DFT results

## delta-AuSn [P6₃/mmc, No. 194], -2% uniaxial strain along [11-20]
DFT-r2SCAN results
lowest q = 0 optical phonon frequency ν_opt (minus sign if imaginary): 48.97 1/cm

## Ge₂SbAlS₅ [P3m1, No. 156]
DFT-HSE06 results
calculated band gap: 0.7 eV

## Pb2TiVS6 [Pmm2], +1.6% biaxial strain in the (001) plane, other dimensions held
DFT-HSE06 results
largest atomic spin magnetic moment: 0.999 μB

## VFeB₈ [P2/m, No. 10]
DFT-PBE results
remark: doubtful: it includes the strain energy of another functional's geometry
formation energy per atom: -0.2 eV/atom

## PtPdTe₄ [P2₁/c, No. 14], +2.4% uniaxial strain along [001]
DFT (LDA) results
volume per atom: 24 Å³/atom

## ordered Zn₀.₅Hg₀.₅I₂ [P4̄m2, No. 115], +1.2% biaxial strain in the (001) plane
PBE+D3(BJ) results
unit-cell parameter a: 4.309 angstrom
unit cell dimension c: 12.32 angstrom
ρ: 5.616 g/cm^3
average nearest-neighbor distance: 2.743 angstrom
minimum distance from Zn to its nearest neighbors: 2.657 angstrom
longest Zn–neighbour distance in the first coordination sphere: 2.657 angstrom

## h-BN [P63/mmc], -2% uniaxial strain along [1-100]
vdW-DF-C09 results
energy relative to the unstrained structure: 9.695 meV/atom
longitudinal stress in uniaxial tension (+) or compression (−): -18.19 GPa

## GeBiSbS₄ [I4̄m2, No. 119]
PW91 results
formation energy per atom: -0.2 eV/atom

## Cu₃PAs [P6̄m2, No. 187], at 8 GPa
DFT-PBEsol results
density of electronic states g(E) within roughly 0.2 eV on either side of the Fermi level: 0.705 states/eV per atom

## Hf3Zr2N5 [C2/m], -2.4% uniaxial strain along [001], other dimensions held
DFT-PBEsol results
remark: doubtful: it includes the strain energy of another functional's geometry
energy relative to the unstrained structure: 0.244 meV/atom

## KRbCu₂O₃ [R3̄m, No. 166], at 3 GPa
PBEsol+U results
density of electronic states g(E) within roughly 0.2 eV on either side of the Fermi level: 0.482 states/eV per atom

## SiO2 [C2/c], +0.8% uniaxial strain along [001]
non-SCC DFTB (tight binding) results
volume per atom: 14 Å³/atom
observed: unstrained SiO2 (C2/c): volume 17.22 Å³/atom (diffraction)